Calculated properties

Q: What does HISS give for cubic NaTaO3 (space group Pm-3m)?
A: The computed band gap is 4.51 eV.
In the lab, NaTaO3 (perovskite, Pnma) shows a band gap of 4.0 eV (powder, diffuse reflectance).

Task: estimate the DFT-HSE06 result for Ca2Hg6S5Se3 (space group P3m1).
Answer: computed band gap 0.43 eV